Computed values

formula & space group & system & functional & remark & result & measured \\
\hline
Hf2Zr2C3 & #2 & - & GGA-PBEsol & doubtful: it relaxed to a cell whose proportions differ from the given one's by over 8% & volume 14 Å³/atom & - \\
ytterbium orthochromite & #62 & sulfur-for-oxygen substitution (5-fold site), 1 out of 24 & TPSSh & 4f levels left out; 4f moments left out & calculated widest gap near the Fermi level 2.590 eV; calculated gap between filled and empty levels 2.590 eV; net spin moment of the cell 24 μB; largest spin moment on one atom 2.797 μB & - \\
ZnIn5Te8 & C2 & neutral Te vacancy (site 4 of 4), 28-atom cell & BEEF-vdW & - & density of states within about 0.4 eV of the Fermi level 0.098 states/eV per atom & - \\
K2Pd3Te4 & #69 & - & MACE-MPA-0 (machine-learned potential) & without LO-TO splitting & highest zone-center phonon 181 cm-1 & - \\
Ti6Pt7Al16 & #225 & lead-for-aluminum substitution (13-fold site), 1 out of 16 & r²SCAN+SOC & - & density of states within about 0.4 eV of the Fermi level 0.297 states/eV per atom & - \\
Co2PtNi3Al6 & #10 & (1 0 0) facet, 6.1 Å thin film & AM05 & doubtful & density of states within about 0.2 eV of the Fermi level 0.605 states/eV per atom & - \\
TiAl12 & #204 & (0 0 1) facet, 11.4 Å thin film & r²SCAN & - & work function 4.2 eV & - \\
Mn3Sn & P63/mmc & Cd substituting for Sn, 1 in 6 & GGA-PBEsol & - & density of states within about 0.4 eV of the Fermi level 1.353 states/eV per atom; spin polarisation near the Fermi level 37.31 %; net spin moment of the cell 28.43 μB; largest spin moment on one atom 1.621 μB & - \\
Mn2Zn5 & #15 & - & r²SCAN & not the ground state & density of states within about 0.4 eV of the Fermi level 0.425 states/eV per atom; spin polarisation near the Fermi level -37.81 %; largest spin moment on one atom 3.884 μB & - \\
ThTlTe2Br & #11 & (0 0 1) facet, 9.1 Å thin film & TASK & - & ionization potential 6.2 eV & - \\
Ba4Sr2O5N & #15 & dopants far apart & HSE & - & calculated gap between filled and empty levels 2.376 eV; net spin moment of the cell 2 μB; largest spin moment on one atom 0.836 μB & - \\
ZrMn6AlInSn4 & #187 & - & r²SCAN & - & density 7.142 g/cm³; mean distance to the nearest neighbour 2.766 Å; lattice constant a 5.540 Å; lattice constant c 9.074 Å; mean distance from Sn to its 6 nearest neighbours 2.845 Å; mean distance from In to its 6 nearest neighbours 2.846 Å & - \\
LiIrSn4 & #69 & silver-for-lithium substitution, 1 out of 4 & GGA-PBEsol & - & density of states within about 0.4 eV of the Fermi level 0.257 states/eV per atom & - \\
In2AlPBi2 & #119 & - & GGA-PBEsol & - & volume 31 Å³/atom & - \\
Ni & Fm-3m & (110) surface, 12.2 Å film & GGA-PBEsol & - & work function 4.6 eV & work function = 5.04 eV (fcc, single crystal, (110) face, photoemission) \\
MgGa2HfO6 & #146 & - & MACE-MPA-0 (machine-learned potential) & - & bulk modulus 159 GPa & - \\
Fe2Co2Ge & #166 & (0001) facet, 4.1 Å thin film & HSE & - & work function 3.7 eV & - \\
Fe5Co4 & I4/mmm & - & EAM (force field) & - & volume 11 Å³/atom & - \\
YAlSi & #109 & - & DFT-LDA & - & volume 19 Å³/atom & YAlSi (Cmcm): volume = 19.57 Å³/atom (diffraction) \\
CoCu5Al & #107 & (1 0 0) facet, 5.2 Å thin film & r²SCAN & doubtful: the cells may differ in a second way, such as a distortion that only some of them made, so their differences needn't come from the stated change & density of states within about 0.2 eV of the Fermi level 0.489 states/eV per atom; spin polarisation near the Fermi level -16.42 %; largest spin moment on one atom 1.988 μB & - \\
Cd2HgZn2S5 & #8 & (0 1 0) facet, 4.0 Å thin film & GGA-PBEsol & - & ionization potential 5.9 eV & - \\
Cs3LaI6 & #84 & chlorine-for-iodine substitution (5-fold site), 1 out of 24 & GGA-PBEsol & - & substitution energy -0.7 eV & - \\
Mg2IrInO6 & #146 & iron-for-iridium substitution, 1 out of 4 & r²SCAN & not the ground state; doubtful: the cells may differ in a second way, such as a distortion that only some of them made, so their differences needn't come from the stated change & calculated gap between filled and empty levels 0.056 eV & - \\
WGa4 & Im-3m & neutral W vacancy, 40-atom cell, W-rich & r²SCAN+D3(BJ)-ATM & - & formation energy 4.5 eV & - \\
ThPt2Si2 & #69 & - & r²SCAN+SOC & - & density of states within about 0.4 eV of the Fermi level 0.485 states/eV per atom; shear modulus (Hill average) 47.72 GPa; Young's modulus (Hill average) 130.9 GPa; Poisson's ratio (Hill average) 0.372; longitudinal speed of sound in a polycrystal 4.315 km/s; transverse speed of sound in a polycrystal 1.948 km/s & - \\
W2Mo4AlGa & #47 & - & PET-OMAD-S (machine-learned potential) & - & formation energy -0.1 eV/atom & - \\
V2IrRh5 & #38 & - & HSE & - & calculated band gap 0.0 eV & - \\
Ba2Y2Bi2S & #139 & - & r²SCAN & - & calculated band gap 0.0 eV & - \\
Co4PtNi & #191 & (11-20) facet, 8.0 Å thin film & r²SCAN & - & magnetic moment 1.5 μB/atom & - \\
Ag14MnAu & #2 & - & PBEsol+DMFT & - & largest lasting moment of a d shell in the paramagnet 3.949 μB; largest instantaneous moment of a d shell 4.013 μB & - \\
RbAg3Se2 & #164 & bromine-for-selenium substitution, 1 out of 12 & r²SCAN+D4 & - & calculated widest gap near the Fermi level 1.013 eV; calculated gap between filled and empty levels 0.338 eV & - \\
MgYAu2 & P63/mmc & (10-10) surface, 12.0 Å film & SOGGA & - & work function 3.6 eV & - \\